crystal & symmetry & case & theory & remark & result & experiment \\
\hline
CoNiCu₂ & No. 187 & - & DFT-LDA & - & density of states N(E) averaged over approximately E_F ± 0.2 eV 1.026 states/eV per atom; ⟨v_F⟩ 2.836 10⁵ m/s; spin polarization near E_F -52.06 %; maximum spin magnetic moment on a single atom 1.548 Bohr magnetons & - \\
Y5SiSe5 & C2/m & (100) surface, 12.1 Å film & HSE06 hybrid DFT & - & density of states N(E) averaged over approximately E_F ± 0.2 eV 0.239 states/eV per atom & - \\
ordered BeCl₁.₅I₀.₅ & No. 8 & neutral Cl monovacancy (VCl) (site 1 of 3), supercell size: 36 atoms & rVV10 & - & theoretical energy separation between the highest filled and lowest empty states 1.525 eV & - \\
MnCr₂WO₈ & No. 65 & (100) facet, 9.5 Å thick film & HSE06 hybrid DFT & not the ground state & density of states N(E) averaged over approximately E_F ± 0.2 eV 0.108 states/eV per atom; spin polarization near E_F 100 %; maximum spin magnetic moment on a single atom 3.849 Bohr magnetons & - \\
YRu₄P₂ & No. 136 & (001) facet, 9.4 Å thick film & DFT-LDA & doubtful: it includes the strain energy of another functional's geometry & surface energy γ 2.67 J/m² & - \\
LaAgO & No. 129 & - & r2SCAN meta-GGA & - & theoretical energy band gap 0.00 eV & - \\
ZrIrP & No. 189 & - & DFT (PBEsol) & - & elastic stiffness coefficient c33 307.1 GPa; elastic stiffness coefficient c44 69.00 GPa; Poisson's ratio ν_H in the Hill approximation 0.346; isotropic aggregate V_P 5.436 km s⁻¹; transverse acoustic velocity v_T in polycrystalline form 2.634 km s⁻¹; Debye temperature from elastic constants 356.0 K & - \\
Ti2PdSi2 & P4/mbm & neutral Pd vacancy, 30-atom cell, from the pure elements & r2SCAN meta-GGA & - & formation enthalpy 3.13 eV & - \\
NaCl-type SnSe & - & Co-for-Sn substitution (CoSn), 1/16 substitution & r2SCAN meta-GGA & doubtful: the cells may differ in a second way, such as a distortion that only some of them made, so their differences needn't come from the stated change & lattice parameter along the a axis 6.034 Å; ⟨d⟩ from the doped site to its 6 NNs 3.017 Å; relative change in mean atomic volume 0.398 % & - \\
TaNiGa & P-6m2 & - & DFT (PBEsol) & - & elastic stiffness coefficient c13 129.5 GPa; elastic stiffness coefficient c33 310.4 GPa; elastic stiffness coefficient c44 88.74 GPa; Poisson's ratio ν_H in the Hill approximation 0.297; isotropic aggregate V_P 5.161 km s⁻¹; transverse acoustic velocity v_T in polycrystalline form 2.772 km s⁻¹ & - \\
In₂B₅N₇ & No. 8 & Cd-for-In substitution (CdIn) (site 2 of 2), doped with 16.7% cadmium & DFT-LDA & doubtful & total spin moment per cell 0.333 Bohr magnetons; maximum spin magnetic moment on a single atom 0.053 Bohr magnetons & - \\
TaRhP & No. 157 & neutral Rh antisite on the P site (RhP) (9-fold site), 27-atom supercell, elemental reference states & r2SCAN+SOC & doubtful: it includes the strain energy of another functional's geometry & formation enthalpy 1.80 eV & - \\
CdSnS₂ & No. 186 & (11-20) facet, 9.9 Å thick film & GAM & - & IP 5.23 eV & - \\
MnPt2Al & - & (110) film, about 12 Å thick, with In for the outermost Al & BEEF-vdW & - & work function Φ 4.56 eV & - \\
LiTiSi₂O₆ pyroxene & - & (110) facet, 12.6 Å thick film & PBEsol+U & - & net magnetization 0.10 μB per atom & - \\
La₂OS₂ & No. 72 & As-for-O substitution (AsO), 1/6 substitution & r2SCAN meta-GGA & - & theoretical widest band gap in the vicinity of the Fermi level 0.817 eV; theoretical energy separation between the highest filled and lowest empty states 0.000 eV & - \\
Na₂PbMnBr₆ & No. 146 & I-for-Br substitution (IBr) (site 1 of 2), 1/18 substitution & PBEsol+DMFT & - & maximum long-time d-shell magnetic moment in the paramagnetic phase 4.876 Bohr magnetons; largest instantaneous d-shell magnetic moment 4.889 Bohr magnetons & - \\
IrAsTe & P21/c & (001) surface, 9.3 Å film & HSE06 hybrid DFT & - & theoretical min. direct gap 0.685 eV & - \\
ordered Bi₂Se₀.₅Te₂.₅ & No. 12 & (010) facet, 4.3 Å thick film & r2SCAN meta-GGA & - & IP 5.02 eV & - \\
Ti₂WMoS₈ & No. 25 & - & LDA (VWN) & - & density of states N(E) averaged over approximately E_F ± 0.4 eV 0.570 states/eV per atom & - \\
L12 MnNi₃ & No. 221 & Zn-for-Mn substitution (ZnMn), 1/8 substitution & r2SCAN+rVV10 & - & density of states N(E) averaged over approximately E_F ± 0.4 eV 0.683 states/eV per atom; spin polarization near E_F -26.48 %; total spin moment per cell 39.36 Bohr magnetons; maximum spin magnetic moment on a single atom 3.598 Bohr magnetons & - \\
PdSi₃P₂ & No. 1 & Ge-for-Si substitution (GeSi) (site 6 of 6), 1/18 substitution & HSE06 hybrid DFT & doubtful: it includes the strain energy of another functional's geometry & substitutional energy 0.36 eV & - \\
HfRe₃S₄Te₄ & No. 160 & neutral native Hf interstitial (Hfᵢ), supercell size: 24 atoms & optB88-vdW & - & density of states N(E) averaged over approximately E_F ± 0.4 eV 0.408 states/eV per atom & - \\
NbSiC₂ & No. 31 & (100) facet, 6.3 Å thick film & r2SCAN+D3(BJ)-ATM & doubtful: the gap is so narrow that the bands may be crossed or inverted & theoretical energy band gap 0.12 eV & - \\
Bi2Te3-type In2Te3 & R-3m & Ti substituting for In, 1 in 14 & DFT-LDA & doubtful: it includes the strain energy of another functional's geometry & substitutional energy -0.81 eV & - \\
Fe3Al & - & (10-10) film, about 9 Å thick ({10-10} on the underlying hexagonal axes) & PBEsol+DMFT & - & maximum long-time d-shell magnetic moment in the paramagnetic phase 2.033 Bohr magnetons; largest instantaneous d-shell magnetic moment 2.450 Bohr magnetons & - \\
Y2PdGa7 & C222 & La substituting for Y, 1 in 6 & r2SCAN meta-GGA & - & density of states N(E) averaged over approximately E_F ± 0.4 eV 0.293 states/eV per atom & - \\
In2Ga4P3As3 & P1 & neutral As-on-In antisite (next to 2 As and 2 P), 24-atom cell, from the pure elements & PET-OMat-S+D3(BJ) (machine-learned potential) & - & formation enthalpy 1.49 eV & - \\
RbBeF₃ & No. 19 & (001) facet, 12.5 Å thick film & r2SCAN meta-GGA & - & IP 7.79 eV & - \\
Ba₂Ge₆Te₇Se & No. 8 & - & DFT (PBEsol) & - & atomic volume 29.5 A^3/atom & - \\
ordered PbSe₀.₅Te₀.₅ & No. 141 & (100) facet, 12.6 Å thick film & r2SCAN meta-GGA & - & theoretical min. direct gap 1.223 eV & bulk PbSe0.5Te0.5 (alloy, Fm-3m): band gap = 0.3 eV (300 K, optical gap) \\
Mg₃RhIn₃ & No. 194 & - & r2SCAN meta-GGA & - & lattice parameter along the a axis 8.705 Å; lattice constant c 4.429 Å & - \\